* Pt2TiSr [Cmmm, orthorhombic]: PBEsol+DMFT computed bandgap energy 0.00 eV
* Al2MgO4 [Cmcm, orthorhombic], +0.5% uniaxial strain along [001]: GW (G0W0@r²SCAN) computed bandgap energy 8.26 eV
* PbSrSb2O4Cl2 [Amm2, orthorhombic]: HSE06 hybrid DFT computed bandgap energy 3.73 eV
* CdBeSSe [Pmc2_1, orthorhombic]: WC computed bandgap energy 1.80 eV
* Al3RuIrMo3 [P3m1, trigonal]: DFT-LDA computed bandgap energy 0.00 eV
* Ti3N2 [R-3c, rhombohedral]: HSE06 hybrid DFT computed bandgap energy 0.00 eV
* ordered Si1.5Ge0.5C [Cm, monoclinic]: r2SCAN meta-GGA computed bandgap energy 0.00 eV
* LuLaCs2S4 [P-3m1, trigonal]: r2SCAN meta-GGA computed bandgap energy 2.61 eV
* Sn4Ge7Si [P3m1]: r2SCAN meta-GGA computed bandgap energy 0.00 eV
* Al2MoTi [Imm2, orthorhombic]: HSE06 hybrid DFT computed bandgap energy 0.00 eV
* Na3H3I2ClBr3 [Cm, monoclinic]: DD-RSH-CAM+SOC computed bandgap energy 5.94 eV
* GaAgBaGe2 [I-4m2, tetragonal]: HSEsol computed bandgap energy 0.00 eV
* Nb2LiNaS4 [P-3m1, trigonal]: PBEsol+DMFT computed bandgap energy 0.79 eV
* Cs2HgPo2 [C2/m]: EV93 computed bandgap energy 1.15 eV
* Ni4Au [R-3m], at 2 GPa: HSEsol (remark: doubtful: the cell isn't fully relaxed) computed bandgap energy 0.00 eV
* rock salt CaPo: revTPSS computed bandgap energy 1.42 eV
* AlBNSb [Pmm2, orthorhombic]: DFT (PBEsol) computed bandgap energy 0.00 eV
* Ti2SiGeO8 [I-4m2, tetragonal]: HSE06 hybrid DFT computed bandgap energy 4.42 eV
* La3Ag [P4/mmm]: HSE06 hybrid DFT computed bandgap energy 0.00 eV
* ZnNiSb [F-43m]: HSE06 hybrid DFT computed bandgap energy 0.00 eV
* Ta2CoNi3 [R-3m]: HSE06 hybrid DFT computed bandgap energy 0.00 eV
* TaMg2N3 [C2/c, monoclinic]: DD-r²SCANH computed bandgap energy 3.15 eV
* PbClI [P3m1]: r²SCANh computed bandgap energy 3.53 eV
* Li3BrI2 [I4/mmm]: GW (G0W0@r²SCAN) computed bandgap energy 6.43 eV
* PtNiAl2 [I-4m2]: HSE06 hybrid DFT computed bandgap energy 0.00 eV
* PbNi3 [Pm-3m, cubic]: HISS computed bandgap energy 0.00 eV
* CoFe7 [Im-3m, cubic]: PBEsol+DMFT computed bandgap energy 0.00 eV
* SnGe2SeTe2 [P3m1]: DFT-LDA computed bandgap energy 0.31 eV
* NbScO4 [C2/c, monoclinic]: DFT (PBEsol) computed bandgap energy 3.29 eV [experiment: NbScO4 (monoclinic wolframite-type, P2/c): band gap 4.8 eV (powder, UV-vis diffuse reflectance)]
* Sb2ZrO5 [Cmc21]: optB86b-vdW computed bandgap energy 2.25 eV
* ordered RbSe0.75S0.25 [P3m1, trigonal]: HSE06 hybrid DFT computed bandgap energy 2.15 eV
* Ag3Li3Sb2O8 [R3, rhombohedral]: AM05 computed bandgap energy 0.00 eV